## AlFeO3 (aluminum iron oxide) (R3c)
DFT (PBEsol) results
remark: not the ground state
magnetization M: 1.0 μB per atom
experiment: AlFeO3 (orthorhombic, Pna21): saturation moment per atom = 0.08 μB (powder, approximate, spontaneous magnetization per Fe)

## anhydrous lithium hydroxide (P4/nmm)
PET-MAD-S 1.6+D3(BJ) (machine-learned potential) results
average volume per atom: 8 Å³ per atom
experiment: volume = 9.08 Å³/atom (diffraction)

## CoNi2Pt intermetallic (P2/m)
EAM (force field) results
average volume per atom: 12 Å³ per atom

## Pd5CdSe (P4/mmm)
DFT (PBE) results
remark: doubtful: it includes the strain energy of another functional's geometry
formation energy from the elements: -0.3 eV per atom

## Ba2Ni5Ge4 (barium nickel germanide) (C2/m), (010)-plane biaxial strain: -0.8%
r2SCAN meta-GGA results
average volume per atom: 19 Å³ per atom

## ordered Cd0.5Zn0.5SnO3 (R3)
r2SCAN meta-GGA results
remark: doubtful
m_h* (harmonic average over directions): 2.576 m0

## hcp yttrium (P63/mmc)
DFT (PBE) results
average volume per atom: 33 Å³ per atom
experiment: volume = 33.01 Å³/atom (diffraction)

## B2 Ga1 P3 (P3m1)
MACE-MPA-0 (machine-learned potential) results
lowest zone-center optical phonon frequency (negative if imaginary): 45.88 cm⁻¹

## As1 P1 Pb1 Sn1 (R3m), keeping the PbSnPSb lattice
PBE+D3(BJ) results
lowest zone-center optical phonon frequency (negative if imaginary): 35.72 cm⁻¹

## niobium(III) nitride (Fm-3m), pressurized to 1.5 GPa
DFT (PBE) results
average volume per atom: 11 Å³ per atom
experiment: NbN (Fm-3m) at ambient pressure: volume = 10.52 Å³/atom (diffraction)

## zinc-blende BP (F-43m), -3% uniaxial strain along [110]
CHGNet 0.3.0 (machine-learned potential) results
average volume per atom: 12 Å³ per atom
experiment: unstrained BP (F-43m): volume = 11.77 Å³/atom (diffraction)

## 4H-carborundum (P63mc), +2% equibiaxial strain in (11-20), other strain components zero
PBE0@PBE results
calculated band gap E_g: 3.6 eV
experiment: unstrained SiC (4H polytype, P63mc): band gap = 3.26 eV

## CdMnTe2 (cadmium manganese telluride) (Cm)
PBEsol0 results
maximum local spin moment: 4.424 Bohr magnetons

## SrHg intermetallic (Pm-3m)
DFT (PBE) results
K_0: 28 GPa

## CuAsCl4 (C2/m)
PBE+D3(BJ) results
average volume per atom: 23 Å³ per atom

## diantimony trisulfide, isolated sheet, uniaxially strained in-plane by +2%, normal to a shortest lattice vector
HSE06 hybrid DFT results
EA: 3.9 eV

## GeHf3O8 (P3)
DFT (PBEsol) results
formation energy from the elements: -2.9 eV per atom

## InGaS3 (P63/mmc)
PET-MAD-S 1.6 (machine-learned potential) results
K_0: 80 GPa

## Pb2ZrNbO6 (P4/mmm)
DFT (PBE) results
density of states within about 0.2 eV of the Fermi energy: 0.418 states/eV per atom

## ordered W0.5Mo0.5O2 (P-6m2), (0001)-plane biaxial strain: +2%
PBE+D3(BJ) results
energy relative to the unstrained structure: 18.06 meV per atom
mean biaxial stress (tension positive): 12.44 GPa

## ordered In0.25Sc0.75N (P-6m2), +1.5% shear deformation between [11-20] and [0001]
DFT (PBE) results
electron band mass: 0.24 m0

## Ni8GeSi7 (Pm)
r2SCAN meta-GGA results
average volume per atom: 12 Å³ per atom

## LiAgTa2O6 (lithium silver tantalum oxide) (R32)
r2SCAN meta-GGA results
calculated band gap E_g: 2.3 eV

## ordered HfS1.5Se0.5 (P3m1)
PET-OMAD-S+D3(BJ) (machine-learned potential) results
K_0: 46 GPa

## Sr3GaNbO7 (strontium gallium niobium oxide) (I4mm), (001)-plane biaxial strain: +1%
DFT (PBEsol) results
ε_zz (z normal to the (001) plane): -1.098 %

## potassium hexabromoselenate(IV) (Fm-3m), pressurized to 3 GPa
DFT-LDA results
average volume per atom: 26 Å³ per atom
experiment: K2SeBr6 (Fm-3m) at ambient pressure: volume = 30.91 Å³/atom (diffraction)

## InGaBAs3 (P3m1)
PBE+D3 results
density of states within about 0.2 eV of the Fermi energy: 0.051 states/eV per atom

## Bi1 Sb1 Se1 Te2 (C2/m), (100)-plane biaxial strain: -1.5%
PBE+D3 results
average volume per atom: 32 Å³ per atom

## TaMoN2 (tantalum molybdenum nitride) (P-6m2)
PW91 results
calculated band gap E_g: 0.0 eV

## hafnium(IV) oxide (Pca21)
DFT (PBE) results
remark: doubtful: it includes the strain energy of another functional's geometry
relative energy vs. the Pbca polymorph: 20.70 meV per atom

## CrNbN2 (Imma)
DFT (PBEsol) results
K_0: 298 GPa

## lithium niobite (P63/mmc), +3% equibiaxial strain in (0001), other strain components zero
PBE0@PBE results
calculated E_g (direct): 2.904 eV